First-principles data

CdS3Se2Zn4 (space group I-4m2) by DFT-PBEsol (remark: doubtful) → mean electronic relative permittivity 6.769, long-wavelength refractive index (mean over directions) 2.602
Cr2O8SrY (space group I-4m2), Co dopant on a Cr site (site 2 of 2), substitution level 1/6 by DFT-PBEsol → density of states within about 0.4 eV of the Fermi level 0.479 states/eV per atom, spin polarisation near the Fermi level -13.46 %, net spin moment of the cell 4.112 μB, largest spin moment on one atom 2.807 μB
AuGaZr4 (space group P4/mcc), neutral antisite Zr on the Au sublattice, 24 atoms per supercell, pure elements as reference by vdW-DF-C09 (remark: doubtful: it includes the strain energy of another functional's geometry) → formation energy 1.31 eV
La5Y3Sb8 (space group R-3m), Hf substituting for Y, 1 in 6 by DFT-PBEsol → substitution energy 1.44 eV
4H-niobium(IV) selenide (space group P-6m2), Te dopant on a Se site (site 3 of 4), substitution level 1/24 by r2SCAN+D3(BJ) → density of states within about 0.4 eV of the Fermi level 0.726 states/eV per atom
Mg14YSc (space group P4/mmm) by EV93 → density of states within about 0.4 eV of the Fermi level 0.512 states/eV per atom
ZrIrRhIn (space group I-4m2) by DFT-r2SCAN → lattice constant a 4.350 Å, lattice constant c 7.180 Å
Sr5AgZn4 (space group P4/mmm) by SevenNet-l3i5 (machine-learned potential) → volume 30.5 Å³ per atom
GeNbPt (space group Pnma) by DFT-PBEsol → density of states within about 0.4 eV of the Fermi level 0.640 states/eV per atom
RhNiCu2 (space group I-4m2) by DFT-PBEsol → lattice constant a 3.634 Å, lattice constant c 7.119 Å, density 10.20 g/cm³, mean distance to the nearest neighbour 2.543 Å, shortest distance between two atoms 2.543 Å
Ta2WO6 (space group P42/mnm), (001) surface, 8.5 Å film by DFT-HSE06 → density of states within about 0.2 eV of the Fermi level 0.435 states/eV per atom
NiAu2Sb6 (space group P-31m), neutral Sb interstitial, 27-atom cell, from the pure elements by DFT (LDA) (remark: doubtful: it includes the strain energy of another functional's geometry) → formation energy 0.26 eV
HfO8TiZr2 (space group C2/m), neutral Zr-site vacancy, cell size N_atoms = 36 by r2SCAN+rVV10 → net spin moment of the cell 4 μB, largest spin moment on one atom 1.064 μB
Al4CoRu3 (space group I4/mmm), (100) surface, film thickness 10.4 Å by DFT-PBEsol → surface energy 2.55 J/m²
Ba2F2Fe2OSe2 (space group I4/mmm), (100) surface, film thickness 6.2 Å by DFT-HSE06 → net magnetic moment 0.81 μB per atom
RhYZn (space group P-62m) by MACE-MPA-0 (machine-learned potential) (remark: without LO-TO splitting) → highest zone-center phonon frequency 179 cm⁻¹
AuPd8 (space group I4/mmm), (100) surface, film thickness 4.1 Å by DFT-r2SCAN → computed band gap 0.00 eV
Br2Cl2CuTl2 (space group I4/mmm) by OFR2 → density of states within about 0.4 eV of the Fermi level 0.370 states/eV per atom
La2NiPd4Sb3 (space group P-4m2), neutral Pd-site vacancy (site 2 of 3), cell size N_atoms = 30 by optB88-vdW → density of states within about 0.4 eV of the Fermi level 0.858 states/eV per atom
BiSSbSeTe (space group C2/m) by r2SCAN+D3(BJ) → mean distance from Sb to its 6 nearest neighbours 2.915 Å, mean distance from Bi to its 6 nearest neighbours 2.939 Å
In6GaSb7 (space group P1), neutral Li interstitial, 28-atom cell, from the pure elements by DFT-r2SCAN (remark: doubtful: it includes the strain energy of another functional's geometry) → formation energy -0.29 eV
CrNi8 (space group I4/mmm), Zn dopant on a Ni site (next to 1 Cr and 11 Ni), substitution level 1/24 by DFT-PBEsol → density of states within about 0.4 eV of the Fermi level 1.496 states/eV per atom, spin polarisation near the Fermi level -3.63 %, largest spin moment on one atom 0.091 μB
Au3Ag2Sn2 (space group C2/m), (110) surface, 7.6 Å film by DFT-r2SCAN (remark: doubtful: the cells may differ in a second way, such as a distortion that only some of them made, so their differences needn't come from the stated change) → work function 4.45 eV
BaPdCl4 (space group Pbcn) by DFT-r2SCAN → volume 27.4 Å³ per atom [experiment: volume 27.02 Å³/atom (diffraction)]